First-principles data

* Ni7Hf4Ge6 (Im-3m), +1.5% isotropic strain within the (001) plane: DFT-PBEsol DOS near E_F (about ±0.4 eV) 0.733 states/eV per atom, strain energy per atom 4.656 meV atom⁻¹, average in-plane stress (σ_xx + σ_yy)/2 (tensile > 0) 3.585 GPa
* 3C-SiC, -2% isotropic strain within the (001) plane: DFT-PBE volume per atom 10.2 A^3/atom [experimental value: unstrained SiC (F-43m): volume 10.35 Å³/atom (diffraction)]
* ZnSnO2 (P3m1): PBEsol+U effective mass of electrons 0.64 m_e
* wurtzite GaAs, +2% isotropic strain within the (10-10) plane: GFN1-xTB (tight binding) softest optical mode frequency at q = 0 (negative if unstable) 49.68 cm^-1
* Sn4Cu3Au (P2/m), ε_[100] = +3%, uniaxial: revTPSS (remark: doubtful: the k-mesh, or the interpolation on it, may be too coarse) DOS near E_F (about ±0.2 eV) 0.333 states/eV per atom
* TiMgO3 (Pm-3m): GW (G0W0@PBE) calculated E_gap 2.51 eV [experimental value: TiMgO3 (R-3): band gap 3.7 eV (298 K)]
* rock-salt PbTe (Fm-3m): B3LYP calculated E_g^dir 1.762 eV [experimental value: smallest direct gap 0.32 eV (rocksalt, 300 K)]
* perovskite NiKF3, +1.6% isotropic strain within the (001) plane: DFT-PBEsol (remark: doubtful) volume per atom 12.6 A^3/atom
* CuAl (R-3m), in the NiCu lattice: DFT-PBE DOS near E_F (about ±0.2 eV) 0.306 states/eV per atom, mean Fermi speed 7.156 10⁵ m/s
* Fe2Ta (Fd-3m): SevenNet-0 (machine-learned potential) softest optical mode frequency at q = 0 (negative if unstable) 83.63 cm^-1
* ordered Cd0.5Zn0.5S (Pm), +0.75% isotropic strain within the (001) plane: PET-OMat-S (machine-learned potential) strain energy per atom 0.889 meV atom⁻¹, average in-plane stress (σ_xx + σ_yy)/2 (tensile > 0) 0.814 GPa
* RuMo (R-3m): rSCAN (remark: doubtful: it includes the strain energy of another functional's geometry) total energy with respect to the P-3m1 structure 10.25 meV atom⁻¹
* TlCe3 (Pm-3m): DFT (r2SCAN) (remark: doubtful: it includes the strain energy of another functional's geometry) heat of formation -0.22 eV per atom
* Ru3Ta (Pm-3m), ε_[110] = +1%, uniaxial: DFT-PBEsol softest optical mode frequency at q = 0 (negative if unstable) 122.9 cm^-1
* NaLi3H8N4 (C2), at 4.5 GPa: DFT-PBEsol calculated E_gap 3.12 eV
* NaICl2 (R-3m): GW (G0W0@LDA) calculated E_gap 3.77 eV
* Ba2SrIrO6 (Fm-3m): DFT-PBEsol (remark: not the ground state) volume per atom 15.6 A^3/atom [experimental value: Ba2SrIrO6 (R-3m): volume 15.63 Å³/atom (298 K, diffraction)]
* Hf2LaKO6 (Amm2), relaxed from the Cm phase: DFT-PBE total energy with respect to the Amm2 structure 0.00 meV atom⁻¹
* MnCoSn (P63/mmc): DFT-PBEsol volume per atom 14.0 A^3/atom
* SiO2 (P6422): rigid-ion Morse (force field) softest optical mode frequency at q = 0 (negative if unstable) -75.83 cm^-1
* hcp Mg (P63/mmc), ε_[11-20] = +0.75%, uniaxial: DFT-PBEsol cell parameter a 3.166 Å, c-axis length 5.136 Å, calculated density 1.796 g/cc, mean nearest-neighbour distance 3.155 Å, shortest Mg nearest-neighbour distance 3.155 Å, longest Mg–X distance (X = first-shell neighbor) 3.204 Å [experimental value: unstrained Mg (hcp, P63/mmc): a = 3.209, c = 5.211 Å (298 K); unstrained Mg (hex, P63/mmc): density 1.74 g/cm³]
* paraelectric SbSI, ε_[010] = +2.4%, uniaxial: rev-vdW-DF2 (remark: doubtful) directional harmonic mean hole mass ⟨1/m_h*⟩⁻¹ 0.527 m_e
* CoIrMo2 (P3m1): r²SCAN+rVV10 calculated E_gap 0.00 eV
* Ca2FeNiO5 (Ima2): PBE+U max. atomic spin moment m_s 4.190 μ_B